barium yttrium oxide (space group Cmcm), on the lattice of BaLa2O4 by vdW-DF -> calculated band gap 3.2 eV
lead antimonate (space group Imma) by PBEsol -> lowest optical phonon at the zone centre (negative if imaginary) -35.34 cm⁻¹, mean electronic relative permittivity 5.740, long-wavelength refractive index (mean over directions) 2.396
As4S3 (space group R-3m), at 1.5 GPa by HSE06+D3(BJ) -> calculated band gap 0.0 eV
alumina (space group Cmc21), +2% biaxial strain in the (001) plane by r²SCAN -> volume 14 Å³ per atom [measured: unstrained Al2O3 (R-3c): volume = 8.50 Å³/atom (diffraction)]
ordered Sn0.25Ge0.75 (space group P-4m2), +0.5% biaxial strain in the (001) plane by HSE06 -> density of states within about 0.2 eV of the Fermi level 0.012 states/eV per atom
gallium antimonide, at 1 GPa by PET-OMAD-S (machine-learned potential) -> bulk modulus 53 GPa [measured: GaSb (F-43m) at ambient pressure: bulk modulus = 56.4 GPa (at 298 K, from ultrasonic wave velocities)]
Ru5Si4Ta (space group P4/mmm) by r²SCAN -> volume 13 Å³ per atom
A15 AuZr3 by PET-OMat-S (machine-learned potential) -> volume 21 Å³ per atom [measured: volume = 20.64 Å³/atom (diffraction)]
CdMn2O6Sn (space group R3) by B1WC -> calculated band gap 1.7 eV
Co2Ni3RhSc6 (space group Immm) by HSEsol -> calculated band gap 0.0 eV
Ca2SnSe2S (space group Imm2), +2.25% biaxial strain in the (001) plane by PBEsol -> energy relative to the unstrained cell 8.073 meV/atom, mean in-plane stress, positive in tension 2.228 GPa
InS8Sb2Y (space group C2/m) by r2SCAN+D3(BJ) -> mean distance from In to its 6 nearest neighbours 2.644 Å, mean distance from Y to its 6 nearest neighbours 2.712 Å
Na2LiAg3C6 (space group R32), +2.25% uniaxial strain along [11-20], other dimensions held by PBEsol (remark: without LO-TO splitting) -> top optical phonon 1976 cm⁻¹
CuPdSn8 (space group C222) by PBEsol -> lowest optical phonon at the zone centre (negative if imaginary) 37.84 cm⁻¹
AlAs3Ga3N (space group Amm2) by PBEsol -> density of states within about 0.2 eV of the Fermi level 0.134 states/eV per atom
Bi3In6Pt (space group Cm) by PET-OMat-S (machine-learned potential) (remark: doubtful: it relaxed to a cell whose proportions differ from the given one's by over 8%) -> transverse speed of sound in a polycrystal 1.055 km/s, elastic Debye temperature 113.0 K